Calculated properties

Compound; Symmetry; System; Theory; Remark; Result; observed
RuInO₄ (001); P2/c, No. 13; 10.4 Å film; DFT-HSE06; not the ground state; "mean distance to the nearest neighbour 1.903 Å; distance between the film's outermost nuclei 9.358 Å; shortest distance between two atoms 1.772 Å"; -
HfNb₂VN₄; P3m1, No. 156; neutral nitrogen self-interstitial, 32-atom cell; DFT (LDA); -; density of states within about 0.4 eV of the Fermi level 0.336 states/eV per atom; -
Sc₅RhAg₄; P4/mmm, No. 123; -; DFT-HSE06; -; computed band gap 0.00 eV; -
KAuSe; Cmcm, No. 63; -; SevenNet-l3i5 (machine-learned potential); -; volume 32.6 Å³/atom; volume 29.27 Å³/atom (diffraction)
Hf₂RuPdBi₂; I4̄2d, No. 122; -; DFT-PBEsol; doubtful: the gap is so narrow that the bands may be crossed or inverted; computed smallest direct gap 0.132 eV; -
lithium aluminum molybdate; P1̄, No. 2; substitutional vanadium impurity at the molybdenum site (site 1 of 2), 1 in 8; DFT-HSE06; -; "lattice constant a 6.592 Å; lattice constant b 7.020 Å; lattice constant c 7.238 Å; mean distance from the doped site to its 4 nearest neighbours 1.712 Å; change in volume per atom -0.898 %"; -
delafossite PdCoO₂; R3̄m, No. 166; substitutional titanium impurity at the cobalt site, 1 in 7; DFT-PBEsol; doubtful; density of states within about 0.4 eV of the Fermi level 0.381 states/eV per atom; -
Zr₃CoBi (100); P2₁/m, No. 11; 13.5 Å film; HSEsol; doubtful: it includes the strain energy of another functional's geometry; surface energy 1.19 J/m2; -
Cd₄SnS₅; I4/mmm, No. 139; neutral sulfur vacancy (next to 2 Cd and 4 Sn), 50-atom cell; DFT-PBEsol; -; density of states within about 0.4 eV of the Fermi level 0.107 states/eV per atom; -
B4CO4; I-4; (110) surface, 16.1 Å film; r2SCAN+D4; -; surface energy 1.42 J/m2; -
Ba₂Bi; I4/mmm, No. 139; neutral bismuth vacancy, 30-atom cell, Bi-rich; MS-PBEl; doubtful: it includes the strain energy of another functional's geometry; defect formation energy 3.23 eV; -
YMnC₂; P6₃/mmc, No. 194; -; PET-OMat-S (machine-learned potential); -; energy of formation -0.25 eV/atom; -
Y2CoMnO6; P21/c; (010) surface, 11.1 Å film; HSE12s; doubtful: this k-mesh is coarse for a metal; ionization energy 6.62 eV; -
BaAg₂Al₂ (100); I4/mmm, No. 139; 6.7 Å film; mBEEF; doubtful: it includes the strain energy of another functional's geometry; surface energy 0.68 J/m2; -
scandium orthoarsenate; Cmcm, No. 63; -; GAM; -; mean electron mass 0.84 m_e; -
La₂TaIr₃Si₄; P4̄m2, No. 115; substitutional tungsten impurity at the tantalum site, 1 in 4; DFT-r2SCAN; -; substitution energy 0.86 eV; -